Formula, Space group, System, Method, Remark, Formation enthalpy [eV per atom], experimental value
rhombohedral Be3ZnSSe3, No. 160, -, MACE-MPA-0+D3(BJ) (machine-learned potential), -, -0.80, -
Fe3Co2, Fmmm, -, PBEsol, doubtful, 0.17, -
monoclinic Y3Sc3FeSbP, No. 6, -, LAK, -, -0.50, -
VPd3Ni2Si2Ge, Pm, -, SCAN, doubtful: it includes the strain energy of another functional's geometry, -0.48, -
Y3CdAlS7, P63, -, LDA, doubtful: it includes the strain energy of another functional's geometry, -1.76, -
PdNiSi2, P21/m, -, r²SCAN, -, -0.47, -
monoclinic ordered Zn0.75Cd0.25S0.5Se0.5, No. 6, -, PBEsol, doubtful: it includes the strain energy of another functional's geometry, -0.66, -
Si2GeN4, Fd-3m, -, PBE, doubtful: it includes the strain energy of another functional's geometry, -0.66, -
rhombohedral GeSb2Se2Te2, No. 160, "nanosheet, 1 layer", TPSS, doubtful: it includes the strain energy of another functional's geometry, -0.18, -
trigonal TiS2, No. 164, -, LDA, doubtful: it includes the strain energy of another functional's geometry, -1.48, "formation enthalpy = -407.1 kJ/mol (hexagonal, 298 K)"
scheelite-type AgReO4, -, -, rSCAN, doubtful: it includes the strain energy of another functional's geometry, -1.35, "formation enthalpy = -176 kcal/mol, or -1.27 eV/atom (298 K)"
cubic Fe14CoPd, No. 221, -, PET-OMat-S (machine-learned potential), -, 0.01, -
Sc2AlInN4, Cm, -, SevenNet-l3i5 (machine-learned potential), -, -1.13, -
LaIrGe3, I4mm, -, PBE+rVV10L, doubtful: it includes the strain energy of another functional's geometry, -0.75, -
monoclinic SnGe2Si9, No. 8, -, PBEsol, -, 0.05, -
monoclinic MnFe3, No. 12, -, LDA, -, -0.09, -
Bi2SSeTe, R3m, "sheet, 1 layer", LDA, -, -0.28, -
BiSbSeTe2, R3m, "sheet, 1 layer", r2SCAN+D3(BJ), -, -0.21, -
rhombohedral YSc2InN4, No. 166, -, PBE, -, -1.27, -
cubic Rb2PtI6, -, -, PET-MAD-S 1.6 (machine-learned potential), -, -1.08, -
gamma-Si3N4, -, -, revPBE, doubtful: it includes the strain energy of another functional's geometry, -0.78, "formation enthalpy = -776 kJ/mol (powder, oxide melt drop solution calorimetry)"
tetragonal Hg3SeTe2, No. 119, -, PET-OMat-S+D3(BJ) (machine-learned potential), -, -0.10, -
monoclinic Sc2AlN3, No. 12, -, PBE, doubtful: it includes the strain energy of another functional's geometry, -1.56, -
rhombohedral NbSTe, No. 160, "nanosheet, 1 layer", rev-vdW-DF2, -, -0.69, -
rhombohedral ordered Ge0.5Si0.5CrTe3, No. 146, -, MACE-MPA-0+D3(BJ) (machine-learned potential), -, -0.18, -
orthorhombic ordered In0.8Ga0.2P, No. 44, -, PET-MAD-S 1.6 (machine-learned potential), -, -0.39, -
Pt4Ag4Mg3Pb, Pmm2, -, PBE, doubtful: it includes the strain energy of another functional's geometry, -0.17, -
cubic ordered AlSb0.75As0.25, No. 215, -, PBE, -, -0.22, -
monoclinic GaTaTe4, No. 10, "nanosheet, 1 layer", PBE+rVV10L, doubtful: it includes the strain energy of another functional's geometry, -0.10, -
ZnAl, R-3m, -, PBE, -, 0.01, -
cubic ordered GaAs0.75P0.25, No. 215, -, SevenNet-l3i5 (machine-learned potential), -, -0.37, -
trigonal In3AlGa2P3As3, No. 157, -, PBE+D3(BJ), -, -0.24, -